Compound & Space group & Theory & Remark & Result & experiment \\
\hline
Ta₃B₄ & #71 & optB88-vdW//rev-vdW-DF2 & not checked against measurements & formation energy from the elements -0.72 eV atom⁻¹ & - \\
V₃P & #86 & rev-vdW-DF2 & not checked against measurements & formation energy from the elements (from solid V and black phosphorus) -0.67 eV atom⁻¹ & - \\
ZrF₄ & #14 & RPBE//rev-vdW-DF2 & not checked against measurements & formation energy from the elements -3.55 eV atom⁻¹ & ZrF4 (C2/c): formation enthalpy -445 kcal/mol (single crystal, 298 K) \\
WCl₂ & #64 & rev-vdW-DF2 & not checked against measurements & formation energy from the elements -0.86 eV atom⁻¹ & formation enthalpy -257.32 kJ/mol, or -0.88898 eV/atom (single crystal, 298 K, combustion calorimetry) \\
anti-NiAs-type MoH & - & RPBE//rev-vdW-DF2 & not checked against measurements & formation energy from the elements 0.06 eV atom⁻¹ & - \\
L12 Al₃Sc & - & rev-vdW-DF2 in VASP & - & formation energy from the elements -0.48 eV atom⁻¹ & formation enthalpy -174 kJ/mol (L12 ordered cubic, 300 K) \\
2H-AlN & - & r2SCAN+rVV10//rev-vdW-DF2 & not checked against measurements & formation energy from the elements -1.68 eV atom⁻¹ & formation enthalpy -318 kJ/mol (298.15 K) \\
ScCl₃ & #148 & r2SCAN+rVV10//rev-vdW-DF2 & not checked against measurements; has imaginary modes; counts from a magnetic state of an element, which rev-vdW-DF2 finds nonmagnetic & formation energy from the elements -2.51 eV atom⁻¹ & formation enthalpy -922 kJ/mol (298 K) \\